First-principles data

## tetragonal Sr2H2IBr [P4/nmm, #129]
r2SCAN+rVV10 results
formation energy: -1.51 eV/atom

## tetragonal TiReTc [P4/mmm, #123]
r²SCAN results
volume: 14.7 Å³/atom

## trigonal Cs8Hf4AsF21 [P3m1, #156]
PBE0 results
formation energy: -3.35 eV/atom

## tetragonal Th2PNF2 [P4/nmm, #129]
r²SCAN results
formation energy: -2.92 eV/atom

## triclinic K3Si3B2O10Cl [P1, #1]
r²SCAN results
volume: 13.7 Å³/atom

## 3R-niobium diselenide, wavelength: 633, thickness: 10
r2SCAN, from the optical spectrum results
plasma energy of the free electrons: 2.76 eV
measured: NbSe2 (P63/mmc): plasma energy = 2.71 eV (in the basal plane, conductivity sum rule to 8)

## c-boron nitride
HSE results
calculated least direct gap: 10.65 eV
density: 3.54 g/cm³
energy above competing phases: 41 meV/atom
measured: density = 3.43 g/cm³ (cubic (cBN), 293 K); BN (hexagonal layered, P63/mmc): smallest direct gap = 6.36 eV (film, 300 K, photocurrent excitation spectroscopy)

## trigonal YCuSeS [P3m1, #156]
r²SCAN results
magnetic moment: 0.00 μB/atom

## orthorhombic NaLiNiH5 [Pmmm, #47]
r²SCAN results
magnetic moment: 0.00 μB/atom

## YCd2 [P6/mmm]
GGA-PBEsol results
resistivity at 300 K: 24.6 μΩ cm

## monoclinic Pb2ZrTiO6 (PZT 50/50) [Cm, #8]
r2SCAN+rVV10 results
volume: 13.6 Å³/atom

## niobium indium carbide MAX phase
r2SCAN+rVV10 results
share of sunlight that a flat surface absorbs: 48 %
plasmonic quality −ε1/ε2 at 633 nm: 0.00
reflectance at 633 nm: 46 %